Benchmark for cubic Laves phase CeAl2

Band gap: calculated: PBE 0.00 eV; r²SCAN 0.00 eV | measured: 0 eV (a metal, no gap)
Formation energy: calculated: r2SCANh -0.62 eV/atom; HSE06 -0.622 eV/atom; PBE -0.458 eV/atom; r2SCAN0 -0.671 eV/atom; r2SCAN+D3 -0.496 eV/atom; PBEsol -0.421 eV/atom; r²SCAN -0.517 eV/atom; HSEsol -0.613 eV/atom; LDA -0.401 eV/atom; PBE0 -0.634 eV/atom; B3LYP -0.615 eV/atom; revPBE+D3 -0.42 eV/atom; rVV10 -0.465 eV/atom; LAK -0.529 eV/atom | measured: -39 kcal/mol, or -0.564 eV/atom (formation enthalpy, 298 K); -150 kJ/mol, or -0.518 eV per atom (formation enthalpy, give or take 0.021, at 300 K, by direct isoperibol calorimetry); -150 kJ/mol, or -0.5182 eV/atom (formation enthalpy, powder, 300 K, direct isoperibol calorimetry)
Volume: calculated: BLYP 22.18 Å³/atom; revPBE 21.4 Å³/atom; PBE 21.01 Å³/atom; PBE0 21.89 Å³/atom; r²SCAN 21.25 Å³/atom; PBEsol 20.29 Å³/atom; r2SCAN0 21.96 Å³/atom; rVV10 21.12 Å³/atom; HSE06 21.94 Å³/atom; LDA 19.77 Å³/atom; r2SCAN+D3 20.8 Å³/atom; HSE06+D3 20.78 Å³/atom; HSEsol 21.47 Å³/atom; optB88-vdW 21.11 Å³/atom | measured: 21.74 Å³/atom (diffraction)
Poisson's ratio: calculated: rVV10 0.217; BLYP 0.234; RPBE 0.212; PBE+D3 0.227; PBE 0.221; vdW-DF-cx 0.231; LDA 0.266; optB88-vdW 0.239; AM05 0.223; revPBE+D3 0.224; rev-vdW-DF2 0.231; PBEsol 0.236; vdW-DF3-opt2 0.234; revPBE 0.214 | measured: 0.168
Bulk modulus: calculated: rev-vdW-DF2 74 GPa; vdW-DF-cx 76.4 GPa; PBE+D3 78.2 GPa; PET-OMat, Reuss's bound at 300 K, on a structure that the potential relaxed and DFT didn't 66.9 GPa; AM05 78.1 GPa; RPBE 67.7 GPa; optB88-vdW 69.9 GPa; vdW-DF3-opt2 74.8 GPa; revPBE 69.1 GPa; PBE 72 GPa; optB86b-vdW 74.8 GPa; PBEsol 77.9 GPa; BLYP 57.1 GPa; LDA 81.6 GPa | measured: 62 GPa (C15 Laves, powder, 298 K, Murnaghan fit below 15 GPa, helium medium, high-pressure XRD)
Lattice constant a: calculated: AM05 7.867 Å; r2SCAN+rVV10 7.96 Å; PBE0 8.07 Å; BLYP 8.104 Å; optB86b-vdW 7.925 Å; PBEsol 7.864 Å; revPBE+D3 7.805 Å; r²SCAN 7.959 Å; PBE 7.959 Å; HSE06 8.075 Å; LAK 8.074 Å; r2SCAN0 8.077 Å; revPBE 8.009 Å; LDA 7.8 Å | measured: 8.066 Å (single crystal, X-ray powder diffraction); 8.06 Å (C15 (Cu2Mg type), diffraction); 8.04 Å (C15 (Cu2Mg type)); 8.05 Å (diffraction)
Density: calculated: r²SCAN 5.05 g/cm³; PBE 5.11 g/cm³ | measured: 4.924 g/cm³ (X-ray density)